DFT results

Ca₂CuO₃ (space group Immm, no. 71) was studied in r²SCAN+U+rVV10, where its largest atom-resolved magnetic moment equals 0.55 μB, its saturation magnetization equals 0.00 T and its lowest energy among non-FM spin configurations, referenced to FM equals -178.5 meV per magnetic atom. In experiments on Ca2CuO3 (Immm), the ordered moment is 0.09 μB (quasi one-dimensional corner-sharing Cu-O chain structure, single crystal, for Cu, zero-field muon spin relaxation).

GdReCo (space group Imma) was studied in r²SCAN, where its largest atom-resolved magnetic moment equals 7.24 μB, its saturation magnetization equals 1.23 T, its abs((N_↑ − N_↓)/(N_↑ + N_↓)) at EF equals 28 % and its lowest energy among non-FM spin configurations, referenced to FM equals -104 meV per magnetic atom.